First-principles data

DFT (PBEsol) gives a lutetium dopant on a platinum site (Lu<sub>Pt</sub>) in MgAgAs-type PtTiGe (Lu doping level: 25%) (remark: doubtful: the moment doesn't fit the electron count, so bands are partly filled on this k-mesh) a calculated max. energy gap near E<sub>F</sub> of 0.413 eV and a calculated energy gap between occupied and unoccupied states of 0.000 eV.
hybrid DFT (HSE06) predicts that a selenium dopant on a tellurium site (Se<sub>Te</sub>) (site 3 of 4) in Cd<sub>3</sub>Mg<sub>3</sub>S<sub>2</sub>Te<sub>4</sub> in P1, No. 1 (1/12 substitution) has a calculated max. energy gap near E<sub>F</sub> of 2.007 eV and a calculated energy gap between occupied and unoccupied states of 2.007 eV.
hybrid DFT (HSE06) predicts that BeSr<sub>2</sub>P<sub>2</sub> in Cmc2<sub>1</sub>, No. 36 has a calculated max. energy gap near E<sub>F</sub> of 0.281 eV and a calculated energy gap between occupied and unoccupied states of 0.281 eV.
DD-r²SCANH+SOC predicts that a selenium dopant on an oxygen site (Se<sub>O</sub>) in layered lithium niobite (Se doping level: 2.78%) has a calculated max. energy gap near E<sub>F</sub> of 2.451 eV and a calculated energy gap between occupied and unoccupied states of 2.451 eV.
DFT (PBEsol) predicts that a neutral O vacancy (site 1 of 3) in LiMnBO3 in P-6 (36-atom cell) (remark: not the ground state) has a calculated max. energy gap near E<sub>F</sub> of 0.557 eV and a calculated energy gap between occupied and unoccupied states of 0.557 eV.
DFT (r2SCAN) gives FeCsS<sub>2</sub>O<sub>8</sub> in P-3, No. 147 (remark: not the ground state) a calculated max. energy gap near E<sub>F</sub> of 2.936 eV and a calculated energy gap between occupied and unoccupied states of 2.034 eV.
HISS gives a nitrogen dopant on an arsenic site (N<sub>As</sub>) (site 3 of 6) in GaBAs<sub>2</sub> in P3m1, No. 156 (1/24 substitution) (remark: doubtful) a calculated max. energy gap near E<sub>F</sub> of 0.767 eV.
RS-DDH predicts that a neutral Br vacancy (3-fold site) in SrClBr in Pm (24-atom cell) has a calculated max. energy gap near E<sub>F</sub> of 4.270 eV, a calculated energy gap between occupied and unoccupied states of 2.280 eV, a total magnetic moment per cell of 1 Bohr magnetons and a max. atomic spin moment m<sub>s</sub> of 0.039 Bohr magnetons.
hybrid DFT (HSE06) gives a selenium dopant on an arsenic site (Se<sub>As</sub>) in ordered In<sub>0.5</sub>Al<sub>0.5</sub>P<sub>0.5</sub>As<sub>0.5</sub> in I2<sub>1</sub>2<sub>1</sub>2<sub>1</sub>, No. 24 (1/10 substitution) a calculated max. energy gap near E<sub>F</sub> of 1.954 eV and a calculated energy gap between occupied and unoccupied states of 0.000 eV.
hybrid DFT (HSE06) gives a lead dopant on a scandium site (Pb<sub>Sc</sub>) (site 2 of 3) in Sc<sub>5</sub>YN<sub>6</sub> in P4/mmm, No. 123 (1/20 substitution) a calculated max. energy gap near E<sub>F</sub> of 1.018 eV and a calculated energy gap between occupied and unoccupied states of 0.000 eV.
hybrid DFT (HSE06) gives a neutral potassium-on-gold antisite (K<sub>Au</sub>) in Au<sub>3</sub>K<sub>3</sub>As<sub>2</sub> in R-3m, No. 166 (32-atom simulation cell) a calculated max. energy gap near E<sub>F</sub> of 0.699 eV and a calculated energy gap between occupied and unoccupied states of 0.699 eV.
DFT (LDA) gives Mo<sub>2</sub>Ag<sub>6</sub>O<sub>7</sub>F<sub>3</sub>Cl in P3m1, No. 156 a calculated max. energy gap near E<sub>F</sub> of 1.323 eV and a calculated energy gap between occupied and unoccupied states of 1.323 eV.
DD-RSH-CAM predicts that breyite (calcium metasilicate) has a calculated max. energy gap near E<sub>F</sub> of 9.066 eV and a calculated energy gap between occupied and unoccupied states of 9.066 eV.
hybrid DFT (HSE06) gives a neutral H interstitial in K2IrF6 in P-3m1 (27-atom cell) a calculated max. energy gap near E<sub>F</sub> of 2.738 eV, a calculated energy gap between occupied and unoccupied states of 0.178 eV, a total magnetic moment per cell of 2 Bohr magnetons and a max. atomic spin moment m<sub>s</sub> of 0.629 Bohr magnetons.
hybrid DFT (HSE06) gives Ag substituting for Cd in a sheet of CdI2 (1 in 12) a calculated max. energy gap near E<sub>F</sub> of 2.752 eV, a calculated energy gap between occupied and unoccupied states of 0.292 eV, a total magnetic moment per cell of 1 Bohr magnetons and a max. atomic spin moment m<sub>s</sub> of 0.211 Bohr magnetons.
DFT (PBEsol) predicts that a neutral missing magnesium atom (v<sub>Mg</sub>) in MgFr<sub>2</sub>H<sub>4</sub> in I4/mmm, No. 139 (63-atom simulation cell) (remark: doubtful: the moment doesn't fit the electron count, so bands are partly filled on this k-mesh) has a calculated max. energy gap near E<sub>F</sub> of 2.450 eV and a calculated energy gap between occupied and unoccupied states of 0.000 eV.
As measured, Mo3Ni2O8 (P63mc) has a band gap of 1.7 eV (polar hexagonal A2Mo3O8 (kamiokite type), single crystal, optical transmittance) and an ordered moment of 1.1 μB (hexagonal, polar honeycomb M2Mo3O8 type, single crystal, for Ni, 2 K, single-crystal neutron diffraction). hybrid DFT (HSE06) gives Mo<sub>3</sub>Ni<sub>2</sub>O<sub>8</sub> in P6<sub>3</sub>mc, No. 186 a calculated max. energy gap near E<sub>F</sub> of 2.756 eV, a calculated energy gap between occupied and unoccupied states of 2.756 eV and a max. atomic spin moment m<sub>s</sub> of 1.742 Bohr magnetons.
r²SCANh gives an yttrium dopant on an indium site (Y<sub>In</sub>) in cadmium indate in I4<sub>1</sub>/amd, No. 141 (1/8 substitution) a calculated max. energy gap near E<sub>F</sub> of 2.534 eV and a calculated energy gap between occupied and unoccupied states of 2.534 eV.
GW (G₀W₀@HSE06) gives an iridium dopant on a rhodium site (Ir<sub>Rh</sub>) (site 1 of 2) in RhSi<sub>3</sub>As<sub>2</sub> in P1, No. 1 (1/6 substitution) a calculated max. energy gap near E<sub>F</sub> of 1.127 eV and a calculated energy gap between occupied and unoccupied states of 1.127 eV.
hybrid DFT (HSE06) gives Al<sub>4</sub>InBAs<sub>6</sub> in P3m1, No. 156 a calculated max. energy gap near E<sub>F</sub> of 0.224 eV and a calculated energy gap between occupied and unoccupied states of 0.224 eV.
HISS gives a bismuth dopant on a silicon site (Bi<sub>Si</sub>) (site 1 of 2) in yttrium pyrosilicate in P2<sub>1</sub>/m, No. 11 (1/8 substitution) a calculated max. energy gap near E<sub>F</sub> of 3.591 eV, a calculated energy gap between occupied and unoccupied states of 2.419 eV, a total magnetic moment per cell of 1 Bohr magnetons and a max. atomic spin moment m<sub>s</sub> of 0.241 Bohr magnetons.
hybrid DFT (HSE06) gives a neutral missing tellurium atom (v<sub>Te</sub>) in CuAgBa<sub>2</sub>Te<sub>2</sub>F<sub>2</sub> in P-4m2, No. 115 (32-atom simulation cell) a calculated max. energy gap near E<sub>F</sub> of 1.832 eV and a calculated energy gap between occupied and unoccupied states of 1.832 eV.
In the lab, Sr2SnO4 (Cmce) shows an optical gap of 4.6 eV (roughly, at an unstated temperature, by optical absorption). hybrid DFT (HSE06) predicts that Sr2SnO4 in Cmce has a calculated max. energy gap near E<sub>F</sub> of 4.616 eV and a calculated energy gap between occupied and unoccupied states of 4.616 eV.
In experiments on undoped BiSbSe2Te (alloy, R-3m), the band gap is 0.26 eV (5 K, onset of infrared transmittance). r²SCAN+D3(BJ) predicts that an iodine dopant on a selenium site (I<sub>Se</sub>) (next to 2 Bi and 1 Sb) in BiSbSe<sub>2</sub>Te in P-1, No. 2 (1/12 substitution) has a calculated max. energy gap near E<sub>F</sub> of 0.835 eV and a calculated energy gap between occupied and unoccupied states of 0.000 eV.